With r2SCAN, we obtain for ScHf$_{3}$N$_{4}$ (R$\bar{3}$m, #166) a V/N of 11.5 A^3/atom.
With r²SCANh, we obtain for BaTiOF4 (Pc) a V/N of 13.9 A^3/atom. When BaTiOF4 (Pbcm) is measured, the volume is 14.02 Å³/atom (diffraction).
Calculations on Ag$_{2}$HgCl$_{4}$ (Cmmm, #65) with r²SCAN+rVV10 yield a V/N of 23.5 A^3/atom.
Calculations on ScAsSe2S (P21/m) with r²SCAN+rVV10 yield a V/N of 23.6 A^3/atom.
With r2SCAN, we obtain for Dy$_{2}$Pt$_{2}$In (P4/mbm, #127) a V/N of 21.7 A^3/atom.
Calculations on Ta$_{4}$CoSi (I422, #97) with r2SCAN yield a V/N of 15.7 A^3/atom.
Calculations on GeNBr (Pca21) with r2SCAN yield a V/N of 21.8 A^3/atom.
With r²SCAN+U+rVV10, we obtain for K$_{2}$WOF$_{6}$ (Cm, #8) a V/N of 18.0 A^3/atom.